TbPO4 [I41/amd]; HSE06 hybrid DFT; elastic constant C<sub>33</sub> 380 GPa; elastic constant C<sub>44</sub> 73.1 GPa; elastic constant C<sub>66</sub> 17.2 GPa
ZnO; revPBE+D3 (remark: the highest polar mode's); ω<sub>TO</sub>(Γ) 383 1/cm; vs experiment: zone-centre TO phonon = 414 cm⁻¹ (wurtzite, E1, Raman)
NiAs-type PtSn [P63/mmc]; r2SCAN meta-GGA; ΔH<sub>f</sub> -0.62 eV atom⁻¹; vs experiment: formation enthalpy = -117 kJ/mol (give or take 0.022, at 298 K, by direct calorimetry)
cubic Laves phase HoRh<sub>2</sub>; r²SCAN+D4; ΔH<sub>f</sub> -0.80 eV atom⁻¹
Pt; LAK; mean atomic volume 16.2 Å³ per atom; vs experiment: volume = 15.08 Å³/atom (diffraction)
B20 FeGe [P213]; rVV10; magnetic moment per atom 0.52 μB/atom; vs experiment: saturation moment per atom = 0.5 μB (B20, bulk, field-saturated helimagnet)
natrotantite (Na<sub>2</sub>Ta<sub>4</sub>O<sub>11</sub>); BEEF-vdW; ΔH<sub>f</sub> -2.74 eV atom⁻¹
SrHI<sub>3</sub>O<sub>9</sub> [P2<sub>1</sub>/c]; DFT (PBEsol); a-axis length 6.975 angstrom; b-axis lattice constant 15.981 angstrom; cell length c 7.309 angstrom; unit cell parameter beta 93.07 degrees
Mo<sub>5</sub>Ge<sub>3</sub> [P6<sub>3</sub>/mcm]; DFT (PBE); ΔH<sub>f</sub> -0.01 eV atom⁻¹
δ-Y<sub>2</sub>S<sub>3</sub>, on the r2SCAN structure; CAM-B3LYP; theoretical band-gap energy 5.21 eV; vs experiment: band gap = 2.58 eV (monoclinic)
BSb [F-43m]; PBE0; theoretical min. direct gap 4.25 eV
α-Fe2O3 [R-3c]; DFT (PBEsol) (remark: in its own antiferromagnetic order); magnetic moment per atom 0.00 μB/atom; vs experiment: saturation moment per atom = 0.002 μB (α (hematite), in a saturating field, along perpendicular to [111], weak ferromagnetic moment of canted antiferromagnet)